Simulation summary

We ran DFT-PBEsol on In8SnPb intermetallic [C2/m, no. 12] (-2.4% (010) biaxial strain) and found that its DOS within ~0.2 eV of EF is 0.459 states/eV per atom and its mean in-plane normal stress in the tension-positive convention is -0.476 GPa.
We ran DFT-HSE06 on BaAs3 (barium arsenide) [C2/m, no. 12] (-0.8% (001) biaxial strain) and found that its DOS within ~0.2 eV of EF is 0.019 states/eV per atom, its E_strained − E_unstrained is 0.929 meV/atom and its mean in-plane normal stress in the tension-positive convention is -0.661 GPa.
We ran vdW-DF-cx on Sc3Li2Zn intermetallic [P4/mmm, no. 123] and found that its DOS within ~0.2 eV of EF is 1.249 states/eV per atom.
We ran DFT-PBEsol on Mg2Ir2Al intermetallic [Immm, no. 71] and found that its DOS within ~0.2 eV of EF is 0.423 states/eV per atom, its GH is 54.23 GPa, its Young's modulus (Voigt–Reuss–Hill average) is 142.0 GPa, its polarization-averaged intraband plasma energy is 4.309 eV, its direction-averaged ρλ is 16.64 10⁻¹⁶ Ω m² and its Poisson's ratio νH in the Hill approximation is 0.309.
We ran DFT-r2SCAN on Ta2W3IrAl2 intermetallic [P4mm, no. 99] and found that its DOS within ~0.2 eV of EF is 0.579 states/eV per atom.
When Co2MnSb [Fm-3m] (on the lattice of Co2MnGa) is calculated with DFT-PBEsol, the DOS within ~0.2 eV of EF is 1.010 states/eV per atom, the mean Fermi speed is 2.323 10⁵ m/s, the spin polarization P close to the Fermi level is -56.67 % and the maximum local spin moment is 3.139 μB.
When CaLaPdCu intermetallic [F-43m, no. 216] is calculated with DFT-PBEsol, the DOS within ~0.2 eV of EF is 0.648 states/eV per atom, the mean Fermi speed is 4.973 10⁵ m/s, the GH is 24.64 GPa, the Young's modulus (Voigt–Reuss–Hill average) is 65.46 GPa, the elastic tensor component C11 is 95.47 GPa and the elastic tensor component C12 is 47.60 GPa.
We ran r²SCAN+D4 on Ga3AlN3Sb [Cm, no. 8] (-1.2% (001) biaxial strain) and found that its DOS within ~0.2 eV of EF is 0.034 states/eV per atom, its E_strained − E_unstrained is 2.340 meV/atom and its mean in-plane normal stress in the tension-positive convention is -2.198 GPa.
When ZrTiAgIn intermetallic [P4mm, no. 99] (using the ZrTiCuIn cell parameters) is calculated with DFT-HSE06, the DOS within ~0.2 eV of EF is 0.608 states/eV per atom.
We ran WC on platinum digermanide [Pnnm, no. 58] and found that its DOS within ~0.2 eV of EF is 0.375 states/eV per atom.
When Hf3PdAg2 intermetallic [P4/mmm, no. 123] is calculated with DFT-PBEsol, the DOS within ~0.2 eV of EF is 1.108 states/eV per atom, the polarization-averaged intraband plasma energy is 4.539 eV, the in-plane Drude plasma frequency is 4.836 eV, the intraband plasma frequency ωp (E ∥ c) is 3.877 eV, the direction-averaged ρλ is 9.084 10⁻¹⁶ Ω m² and the (ρλ)_ab is 8.102 10⁻¹⁶ Ω m².
When Hf3NbCN3 [Immm, no. 71] (using the Hf3ZrCN3 cell parameters) is calculated with DFT-r2SCAN, the DOS within ~0.2 eV of EF is 0.284 states/eV per atom.
We ran WC on Sc2CH2 [P-3m1, no. 164] and found that its DOS within ~0.2 eV of EF is 0.144 states/eV per atom.
When Be4ZrTi intermetallic [Immm, no. 71] ((001) in-plane biaxial strain of +1%, no out-of-plane cell relaxation) is calculated with DFT-r2SCAN, the DOS within ~0.2 eV of EF is 0.522 states/eV per atom, the E_strained − E_unstrained is 2.395 meV/atom and the mean in-plane normal stress in the tension-positive convention is 2.939 GPa.
We ran r²SCAN+rVV10 on CaCu2AgZn2 [P-3m1] and found that its DOS within ~0.2 eV of EF is 0.366 states/eV per atom.
We ran LDA+SOC on LaPd2Al intermetallic [R-3m, no. 166] and found that its DOS within ~0.2 eV of EF is 0.574 states/eV per atom and its mean Fermi speed is 5.077 10⁵ m/s.
We ran DFT-r2SCAN on V2Cr3 intermetallic [I4/mmm, no. 139] (+0.5% (110) biaxial strain) and found that its DOS within ~0.2 eV of EF is 0.650 states/eV per atom, its E_strained − E_unstrained is 0.633 meV/atom and its mean in-plane normal stress in the tension-positive convention is 1.637 GPa.
We ran DFT (LDA) on CoB [Pnma] (+0.8% biaxial strain in the (001) plane) and found that its DOS within ~0.2 eV of EF is 0.228 states/eV per atom.
We ran DFT-PBEsol on NbNiCuAl [P63mc] and found that its DOS within ~0.2 eV of EF is 0.515 states/eV per atom, its GH is 88.91 GPa, its Young's modulus (Voigt–Reuss–Hill average) is 229.2 GPa, its elastic tensor component C11 is 296.1 GPa, its elastic tensor component C12 is 123.8 GPa and its elastic tensor component C13 is 115.2 GPa.
When Ta2NbWRu2 intermetallic [Cmmm, no. 65] (at 20 GPa) is calculated with mBEEF, the DOS within ~0.2 eV of EF is 0.595 states/eV per atom.
We ran DFT-r2SCAN on LaPtAs (lanthanum platinum arsenide) [I4_1md, no. 109] (+3% (110) biaxial strain) and found that its DOS within ~0.2 eV of EF is 0.415 states/eV per atom, its E_strained − E_unstrained is 20.97 meV/atom and its mean in-plane normal stress in the tension-positive convention is 4.635 GPa.
We ran HSE06+D3(BJ) on TaPt2S3Se3 [P3m1, no. 156] and found that its DOS within ~0.2 eV of EF is 0.202 states/eV per atom, its GH is 39.36 GPa, its Young's modulus (Voigt–Reuss–Hill average) is 96.70 GPa, its elastic tensor component C11 is 188.3 GPa, its elastic tensor component C12 is 58.71 GPa and its elastic tensor component C13 is 33.03 GPa.
When Pd2PtCu intermetallic [P4/mmm, no. 123] is calculated with r²SCAN+rVV10, the DOS within ~0.2 eV of EF is 1.414 states/eV per atom and the mean Fermi speed is 2.771 10⁵ m/s.
When rock-salt TiN [Fm-3m] is calculated with WC, the DOS within ~0.2 eV of EF is 0.416 states/eV per atom and the mean Fermi speed is 7.101 10⁵ m/s.
When W2IrRh intermetallic [Cmmm, no. 65] is calculated with DFT-HSE06, the DOS within ~0.2 eV of EF is 0.386 states/eV per atom.
We ran DFT-r2SCAN on Ta2V3Mo [R-3m] and found that its DOS within ~0.2 eV of EF is 0.477 states/eV per atom, its polarization-averaged intraband plasma energy is 3.283 eV, its in-plane Drude plasma frequency is 3.050 eV, its intraband plasma frequency ωp (E ∥ c) is 3.706 eV, its direction-averaged ρλ is 24.18 10⁻¹⁶ Ω m² and its (ρλ)_ab is 26.58 10⁻¹⁶ Ω m².
When YCoBN [P4/nmm] is calculated with MS1, the DOS within ~0.2 eV of EF is 0.217 states/eV per atom.
When AuAl intermetallic [P2_13, no. 198] (using the PtAl cell parameters) is calculated with DFT-HSE06, the DOS within ~0.2 eV of EF is 0.157 states/eV per atom.
When MoPt intermetallic [Pmma, no. 51] is calculated with r²SCAN+SOC, the DOS within ~0.2 eV of EF is 0.650 states/eV per atom and the mean Fermi speed is 3.827 10⁵ m/s.
We ran r²SCAN+SOC on In3AlAsSb3 [P3m1] and found that its DOS within ~0.2 eV of EF is 0.018 states/eV per atom.
When RuNi2Al3 intermetallic [P-3m1, no. 164] is calculated with DFT-PBEsol, the DOS within ~0.2 eV of EF is 0.518 states/eV per atom, the elastic tensor component C11 is 314.2 GPa, the elastic tensor component C12 is 138.1 GPa, the elastic tensor component C13 is 104.5 GPa, the elastic tensor component C33 is 357.2 GPa and the elastic tensor component C44 is 31.31 GPa.
We ran DFT-r2SCAN on Heusler TaCo2Al (uniaxially strained by -0.75% along [110]) and found that its DOS within ~0.2 eV of EF is 0.206 states/eV per atom, its mean Fermi speed is 4.945 10⁵ m/s, its spin polarization P close to the Fermi level is 100 %, its maximum local spin moment is 1.165 μB, its E_strained − E_unstrained is 0.716 meV/atom and its uniaxial stress (tension positive) is -2.377 GPa. As measured, unstrained TaCo2Al (Fm-3m) has an ordered moment of 0.75 μB (for Co).